At the r²SCAN level, B3AsO6 (#15) shows a volume per atom of 12.7 A^3/atom.
At the r2SCAN+rVV10 level, GaRbGe4Se10 (#2) shows a volume per atom of 30.6 A^3/atom.
According to r²SCAN, InMg2Cu8KSi4Te4Se12 (#6) (NSP calculation) has a volume per atom of 23.7 A^3/atom.
According to r²SCAN, Hg2Rh4Mg5 (#123) has a volume per atom of 16.5 A^3/atom.
At the r2SCANh level, Ba23PbMo8O48 (P1) shows a volume per atom of 16.5 A^3/atom.
According to r2SCAN+rVV10, CrSiTeO8 (C2221) has a volume per atom of 15.1 A^3/atom.
According to r2SCAN+rVV10, PoS (#66) has a volume per atom of 28.7 A^3/atom.
According to r²SCAN, Al5Ni2Co2Mn (#166) has a volume per atom of 12.1 A^3/atom.
According to PBEsol, NbLiSiO5 (#67) has a volume per atom of 11.5 A^3/atom.
According to r²SCAN, Al2O3 (#2) has a volume per atom of 9.3 A^3/atom. Measurements on Al2O3 (R-3c) find a volume of 8.53 Å³/atom (diffraction).
According to r2SCAN+rVV10, MgSb2 (#71) has a volume per atom of 25.9 A^3/atom.
At the r²SCAN level, Ag2Pt5Mg (#10) shows a volume per atom of 15.7 A^3/atom.
According to HSE06, Zn2BiKSe4 (#164) has a volume per atom of 27.0 A^3/atom.
At the r2SCAN+rVV10 level, Cs2AsTe3 (P21/c) shows a volume per atom of 42.1 A^3/atom.
At the r²SCAN level, Ba2B2O5 (#2) shows a volume per atom of 15.8 A^3/atom.
According to HSE06, Pb4O7 (P-1) has a volume per atom of 18.0 A^3/atom.
According to r²SCAN, Ta3Ni5O12 (#161) has a volume per atom of 10.7 A^3/atom.
At the r²SCAN level, Al2InN3 (#36) shows a volume per atom of 11.9 A^3/atom.
At the r2SCAN+rVV10 level, In3Te4Se (R-3m) shows a volume per atom of 29.3 A^3/atom.
According to r²SCAN, Pd3Ga2Sn4 (P-3m1) has a volume per atom of 20.9 A^3/atom.
At the r²SCAN level, Sn2CaLi2Te4 (#166) shows a volume per atom of 29.8 A^3/atom.
According to r²SCAN, Cu2Pt19Ir3Si12 (#111) has a volume per atom of 15.2 A^3/atom.
At the r2SCAN+rVV10 level, NiTe3 (Pnnm) shows a volume per atom of 25.0 A^3/atom.
According to r²SCAN, BeSc2B2C (#187) has a volume per atom of 10.1 A^3/atom.